Computed values

- ordered BaAl2Si1.5Ge0.5 [P-4m2], neutral V_Al center (site 1 of 3), relative to the pure elements, supercell of 30 atoms: HSE06 hybrid DFT (remark: doubtful: it includes the strain energy of another functional's geometry) defect formation energy -0.1 eV
- Ga3Au4La [P4/mmm], neutral Au_i center, 32-atom supercell: r2SCAN+SOC near-Fermi-level density of states (DOS, window half-width ≈ 0.4 eV) 0.379 states/eV per atom
- ordered GaP0.4Sb0.6 [Imm2]: r2SCAN+D3(BJ)-ATM formation energy from the elements -0.3 eV atom⁻¹
- CoGa4Al [I4/mcm]: HSE06 hybrid DFT near-Fermi-level density of states (DOS, window half-width ≈ 0.4 eV) 0.280 states/eV per atom
- AlAgAu14 [P4/mmm]: v2-sregTM near-Fermi-level density of states (DOS, window half-width ≈ 0.4 eV) 0.298 states/eV per atom
- ordered Mg0.5Zn0.5O (0 1 0) surface [Pmc21], t_film = 11.2 Å: r2SCAN meta-GGA E_vac − E_VBM 5.2 eV
- CuNi2Ru (1 1 0) surface [P4/mmm], t_film = 7.3 Å: GGA-PBEsol surface formation energy 2.7 J m⁻²
- Nb2TiC (10-10) surface [P63/mmc], t_film = 10.6 Å: GGA-PBEsol surface formation energy 2.8 J m⁻²
- Zn6AgAu8 (0001) surface [R-3], t_film = 10.6 Å: HSE06 hybrid DFT work function Φ 4.6 eV
- Fe4LaSr3O12 [Im-3m], neutral V_Sr center, relative to the pure elements, supercell of 40 atoms: r2SCAN+rVV10 (remark: doubtful: it includes the strain energy of another functional's geometry) defect formation energy 8.0 eV
- SnSrSeS [Cm]: MN15 (remark: doubtful: it includes the strain energy of another functional's geometry) energy of mixing ΔE_mix (reference states: SrSnS2 and SrSnSe2, both in space group Cm) 8.006 meV atom⁻¹
- PbBaF6 [R-3]: r2SCAN meta-GGA V/N 15 Å³/atom [experiment: PbBaF6 (R-3m): volume 15.08 Å³/atom (diffraction)]
- Pt4Co3Mo2 [C2/m]: DFT-LDA near-Fermi-level density of states (DOS, window half-width ≈ 0.4 eV) 1.009 states/eV per atom, spin polarization near E_F -29.11 %, max. atomic spin moment m_s 1.007 μ_B
- VMo3S5Se3 [P3m1], neutral Se_i center, 36-atom supercell: rVV10 near-Fermi-level density of states (DOS, window half-width ≈ 0.4 eV) 0.204 states/eV per atom, spin polarization near E_F -21.03 %, total spin magnetic moment of the cell 2.162 μ_B, max. atomic spin moment m_s 0.612 μ_B
- AuCoHf2 (0 1 0) surface [P21/m], t_film = 6.2 Å: r2SCAN meta-GGA mean nearest-neighbour (NN) spacing 2.585 Å, slab thickness d between the centres of the outermost atoms 4.282 Å, shortest interatomic distance 2.507 Å
- CuAg2La4Mg [C2/m]: GGA-PBEsol calculated E_g 0.0 eV